DFT results

compound	symmetry	case	theory	remark	result	measured
Si₂HCl₅	P2₁/c, no. 14	uniaxial [001] strain of +3.6%	DFT (LDA)	-	orientationally averaged effective hole mass (harmonic average) 3.220 m₀	-
Cu₂HgSiSeS₂Te	Cm, no. 8	uniaxial [001] strain of +2%	hybrid DFT (HSE06)	doubtful	orientationally averaged effective hole mass (harmonic average) 0.702 m₀	-
alpha-cristobalite SiO₂	P4₁2₁2, no. 92	-	DFT (PBEsol)	-	orientationally averaged effective hole mass (harmonic average) 1.808 m₀	-
BaSr₃SeTe₃	Amm2, no. 38	-2% equibiaxial strain in (010)	mTASK	-	orientationally averaged effective hole mass (harmonic average) 0.537 m₀	-
potassium gold chloride KAuCl₄	P2₁/c, no. 14	uniaxial [010] strain of +1.6%	WC	doubtful	orientationally averaged effective hole mass (harmonic average) 3.019 m₀	-
Cs₂Al₂Se₃S	Pm, no. 6	-	DFT (PBEsol)	doubtful	orientationally averaged effective hole mass (harmonic average) 2.287 m₀	-
cesium potassium iridium oxide Cs₂KIrO₆	Fm3̄m, no. 225	-	TASK	doubtful	orientationally averaged effective hole mass (harmonic average) 6.200 m₀	-
Zn₃GeS₄	Pmm2, no. 25	-	N12	-	orientationally averaged effective hole mass (harmonic average) 0.911 m₀	-
C4H7I2NS2	Cc	at 2.5 GPa	HISS	doubtful	orientationally averaged effective hole mass (harmonic average) 2.421 m₀	-
In₂Al₄As₃P₃	P3m1, no. 156	-	DFT (r2SCAN)	-	orientationally averaged effective hole mass (harmonic average) 0.296 m₀; Voigt–Reuss–Hill shear modulus 41.41 GPa; Young's modulus (Voigt–Reuss–Hill average) 105.0 GPa; elastic stiffness c11 138.2 GPa; elastic stiffness c12 47.64 GPa	-
SrLiTeF	P4/nmm, no. 129	-	DFT (LDA)	doubtful	orientationally averaged effective hole mass (harmonic average) 0.553 m₀	-
barium titanium tin oxide Ba₂TiSnO₆	Fm3̄m, no. 225	-	DFT (PBEsol)	doubtful	orientationally averaged effective hole mass (harmonic average) 1.101 m₀	-
Ba5Se2I6	C2/m	-	rev-vdW-DF2	doubtful	orientationally averaged effective hole mass (harmonic average) 2.809 m₀	-
NaAgI6	P-1	-0.75% biaxial strain in the (001) plane	MS-PBEl	doubtful	orientationally averaged effective hole mass (harmonic average) 0.988 m₀	-
molybdenum sulfide MoS₂	P6̄m2, no. 187	under 2 GPa pressure	vdW-DF-cx	-	orientationally averaged effective hole mass (harmonic average) 0.759 m₀	MoS2 (2H, P63/mmc) at ambient pressure: hole mass 0.8 m_e (in the basal plane, 20 K, ARPES)
CsTlCu2Br4	I222	-	DFT (LDA)	-	orientationally averaged effective hole mass (harmonic average) 2.412 m₀	-